When beta-AlF6K3 is calculated with rVV10, the ΔE_f is -3.33 eV per atom. Experiment gives AlF6K3 (I41/a) a formation enthalpy of -3330 kJ/mol, or -3.45 eV/atom (298 K, thermochemical tables).
We ran optB86b-vdW on cubic perovskite TlMnCl3 (Pm-3m) and found that its a is 4.963 angstrom. When it is measured, a = 5.02 Å (G0, cubic perovskite, 330 K).
We ran r²SCAN with its own U and V on rock-salt VO (Fm-3m) (on the r2SCAN+U structure) and found that its spin moment of vanadium is 2.30 μ_B.
We ran optB86b-vdW on tetragonal cerium boride (CeB4) (P4/mbm, tetragonal) and found that its a is 7.169 angstrom and its c-axis length is 4.070 angstrom. In experiments on CeB4 (P4/mbm), a = 7.202, c = 4.093 Å (tetragonal).
When Na2ZnGe2Se6 (I4/mcm) is calculated with B3LYP, the average volume per atom is 29.1 Å³ per atom. Experimentally, it has a volume of 25.62 Å³/atom (293 K, diffraction).
When rutile F2Fe (P42/mnm, tetragonal) is calculated with r²SCAN0, the spin moment of iron is 3.48 μ_B. When it is measured, the ordered moment is 4 μB (for Fe, 23 K).
When orthorhombic NbO4Sb (Pna21, orthorhombic) is calculated with revPBE+D3, the electronic dielectric constant is 6.24.
We ran rev-vdW-DF2 on trigonal CsO12Se2Ta3 (P-3m1, trigonal) and found that its ΔE_f is -2.25 eV per atom.